Compound & Symmetry & Case & Method & Result & observed \\
\hline
VWB4 & Pmmm, No. 47 & uniaxial strain ε = -2% along [100] & r2SCAN+SOC & electronic density of states near the Fermi level (within about 0.2 eV) 0.429 states/eV per atom; E(ε) − E(0) 6.090 meV per atom; tension-positive uniaxial stress -11.92 GPa & - \\
TiIr & P4/mmm & -0.8% uniaxial strain along [001] & PET-OMat-S (machine-learned potential) & atomic volume 15 Å³ per atom & unstrained TiIr (P4/mmm): volume 14.74 Å³/atom (diffraction) \\
GaIn3AlN5 & R3m, No. 160 & - & r2SCAN & average electron effective mass 0.08 mₑ & - \\
Cs2TeO2F4 & I4/mmm & at 2 GPa & HSE06 & theoretical min. direct gap 5.342 eV & - \\